Computed values

When AlPO₄ [I-4, No. 82] is calculated with DFT-r2SCAN, the clamped-ion permittivity ε∞ computed with the r2SCAN functional is 2.34. In the lab, AlPO4 (P3221) shows an electronic permittivity of 2.35 (along c, optical value quoted from Weber's handbook).